{"formula": "Ag₂HfMoF₁₂", "sg": "Cmmm", "case": "uniaxial strain ε = -2% along [010]", "xc": "rev-vdW-DF2", "unit-cell parameter a [Å]": 7.254, "unit-cell edge length b [Å]": 7.125, "lattice parameter c [Å]": 9.547, "mass per unit volume [g/cm^3]": 4.833, "mean nearest-neighbor separation [Å]": 1.974, "shortest Ag nearest-neighbour distance [Å]": 2.277}
{"formula": "HfNbTi₂Si₄", "sg": "Pmmm", "case": "(100) biaxial strain, ε = +0.8%", "xc": "DFT-PBEsol", "unit-cell parameter a [Å]": 3.598, "unit-cell edge length b [Å]": 4.455, "lattice parameter c [Å]": 7.649, "mass per unit volume [g/cm^3]": 6.495, "mean nearest-neighbor separation [Å]": 2.612, "shortest Hf nearest-neighbour distance [Å]": 2.679}
{"formula": "TiO2-II", "sg": "Pbcn", "case": "-1% biaxial strain in the (001) plane", "xc": "DFT-PBEsol", "unit-cell parameter a [Å]": 4.492, "unit-cell edge length b [Å]": 5.445, "lattice parameter c [Å]": 4.930, "mass per unit volume [g/cm^3]": 4.399, "mean nearest-neighbor separation [Å]": 1.868, "shortest O nearest-neighbour distance [Å]": 1.868, "experiment": "TiO2 (Pbcn): a = 4.531, b = 5.501, c = 4.906 Å (powder, on the paper's own axes); unstrained TiO2 (columbite TiO2-II, Pbcn): density 4.33 g/cm³"}
{"formula": "CuZr", "sg": "Cm", "case": "-1% biaxial strain in the (100) plane", "xc": "DFT-PBE", "unit-cell parameter a [Å]": 6.589, "unit-cell edge length b [Å]": 8.200, "lattice parameter c [Å]": 5.356, "mass per unit volume [g/cm^3]": 7.322, "mean nearest-neighbor separation [Å]": 2.640, "shortest Zr nearest-neighbour distance [Å]": 2.701, "experiment": "unstrained CuZr (amorphous): density 7.3 g/cm³ (metallic glass)"}
{"formula": "LaIr3Si2", "sg": "P6/mmm", "xc": "DFT-r2SCAN", "unit-cell parameter a [Å]": 5.633, "lattice parameter c [Å]": 3.666, "mass per unit volume [g/cm^3]": 12.72, "mean nearest-neighbor separation [Å]": 2.584, "shortest Si nearest-neighbour distance [Å]": 2.450, "distance from silicon to the furthest atom in its first coordination sphere [Å]": 2.450}
{"formula": "Sm3NiAlS7", "sg": "P63", "xc": "DFT-PBE", "unit-cell parameter a [Å]": 9.734, "lattice parameter c [Å]": 6.209}
{"formula": "ordered Ga₀.₇₅Al₀.₂₅As", "sg": "P3m1", "case": "uniaxial strain ε = +1.5% along [0001]", "xc": "DFT-PBEsol", "unit-cell parameter a [Å]": 4.001, "lattice parameter c [Å]": 13.40, "mass per unit volume [g/cm^3]": 4.790, "mean nearest-neighbor separation [Å]": 2.464, "shortest Al nearest-neighbour distance [Å]": 2.460, "distance from aluminum to the furthest atom in its first coordination sphere [Å]": 2.493}
{"formula": "ordered Mg₀.₅Zn₀.₅Cl₂", "sg": "C2/m", "case": "(100) biaxial strain, ε = -0.8%", "xc": "PBE+D3(BJ)", "unit-cell parameter a [Å]": 11.97, "unit-cell edge length b [Å]": 3.560, "lattice parameter c [Å]": 6.161, "mass per unit volume [g/cm^3]": 2.971, "mean nearest-neighbor separation [Å]": 2.473, "shortest Cl nearest-neighbour distance [Å]": 2.469}